First-principles data

Task: estimate the r²SCAN result for InBPAs (space group R3m).
Answer: computed bandgap energy 0.32 eV

Q: What does SCAN give for CoNiB (cobalt nickel boride) (space group Fmmm) (16 GPa)?
A: The net magnetization is 0.39 μB per atom.

Task: estimate the HSE06 result for Sn2HfRuO6 (tin hafnium ruthenium oxide) (space group P4/mmm).
Answer: net magnetization 0.20 μB per atom

Task: estimate the LDA result for FePtNi6 intermetallic (space group P4/mmm).
Answer: DOS near EF (about ±0.2 eV) 1.292 states/eV per atom, DOS spin polarization near EF -57.07 % and largest local magnetic moment (spin contribution) 2.709 Bohr magnetons

Q: What does LDA give for BiSeBr (space group Pnma) (+1.6% [100] uniaxial strain, lateral dimensions fixed)?
A: The strain energy is 0.817 meV atom⁻¹ and the tension-positive uniaxial stress is 0.559 GPa.

Q: What does rev-vdW-DF2 give for WMo2 (space group Fmmm) (+2% biaxial strain in the (100) plane, other dimensions held)?
A: The computed bandgap energy is 0.00 eV.

Task: estimate the PBEsol result for Sn5C3 (tin carbide) (space group Cm).
Answer: mean atomic volume 20.0 Å^3/atom

Task: estimate the PET-OMat-S (machine-learned potential) result for AlVTe4 (space group I-4).
Answer: mean atomic volume 34.4 Å^3/atom

Q: What does PBE give for an isolated sheet of In3Ga5Se8 (indium gallium selenide) (ε_biax = -1% in plane)?
A: The electron affinity χ is 4.12 eV.

Q: What does PBE+D2 give for B2 AlNi (12 GPa)?
A: The mean atomic volume is 11.0 Å^3/atom.
In the lab, AlNi (Pm-3m) at ambient pressure shows a volume of 11.96 Å³/atom (diffraction).

Q: What does PBE give for Hf3WSe2Te6 (space group P3m1) (same cell size and shape as WMo3Se2Te6)?
A: The computed bandgap energy is 0.00 eV.

Q: What does PET-OMat-S (machine-learned potential) give for InGaAlAs3 (indium gallium aluminum arsenide) (space group Imm2)?
A: The mean atomic volume is 25.5 Å^3/atom.

Q: What does PBE+U give for LuNiP (lutetium nickel phosphide) (space group F-43m)?
A: The mean atomic volume is 16.4 Å^3/atom.

Q: What does MS2 give for an isolated sheet of As (ε_biax = +1% in plane) (remark: doubtful: it relaxed to a cell whose proportions differ from the given one's by over 8%)?
A: The computed lowest direct bandgap is 1.252 eV.

Task: estimate the r²SCAN result for Ag2InTaO5 (silver indium tantalum oxide) (space group P4mm) (5 GPa).
Answer: lattice parameter a 3.952 Å, c-axis lattice parameter 7.945 Å, calculated density 7.915 g/cm3, avg. NN distance rNN 2.078 Å, shortest bond length from Ag to its first coordination sphere 2.468 Å and longest Ag–X distance (X = first-shell neighbor) 2.667 Å

Task: estimate the PBEsol result for LiI (lithium iodide) (space group Fm-3m) (-2% (001) biaxial strain).
Answer: wavenumber of the lowest-lying optical phonon at the Brillouin zone centre (negative if imaginary) 128.6 cm^-1, one-third of the trace of the high-frequency dielectric tensor 4.431, static refractive index n(0) averaged over directions 2.105 and Δn (ne − no) 0.007
Measurements on unstrained LiI (Fm-3m) find an electronic permittivity of 3.8 (tabulated) and a refractive index of 1.955 (at 589.3 nm).

Task: estimate the PBE0@PBE result for Li2TaNbO6 (lithium tantalum niobium oxide) (space group C2) (+1% strain applied along the [010] axis).
Answer: computed lowest direct bandgap 6.543 eV

Q: What does Stillinger-Weber (force field) give for Cd4HgS5 (cadmium mercury sulfide) (space group P3m1) (-0.8% strain applied along the [0001] axis)?
A: The strain energy is 0.521 meV atom⁻¹ and the tension-positive uniaxial stress is -0.839 GPa.

Q: What does PBE0@PBE give for GaAl4P5 (gallium aluminum phosphide) (space group Cm) ((001)-plane biaxial strain: +2%, cell clamped out of plane)?
A: The computed lowest direct bandgap is 3.337 eV.

Task: estimate the PBE result for NbLi2SbO6 (space group R-3).
Answer: lattice parameter a 5.195 Å, c-axis lattice parameter 13.85 Å, calculated density 4.994 g/cm3 and avg. NN distance rNN 1.987 Å

Q: What does MACE-MPA-0 (machine-learned potential) give for MgLa (space group Pm-3m) (on the lattice of MgY) (remark: without LO-TO splitting)?
A: The highest optical phonon frequency at Γ is 230 cm^-1.

Q: What does r²SCAN give for PtTl4 (space group Im-3m) (at 2 GPa)?
A: The lattice parameter a is 6.536 Å, the calculated density is 12.04 g/cm3, the avg. NN distance rNN is 2.830 Å, the shortest bond length from Tl to its first coordination sphere is 2.830 Å, the longest Tl–X distance (X = first-shell neighbor) is 2.830 Å and the volume strain εV is -4.423 %.

Task: estimate the PBE result for Sc2GeSiO7 (space group Cm) (8 GPa).
Answer: longest O–X distance (X = first-shell neighbor) 1.757 Å and volume strain εV -5.379 %

Task: estimate the WC result for TiCoNi2Al4 (space group Pm).
Answer: mean atomic volume 14.0 Å^3/atom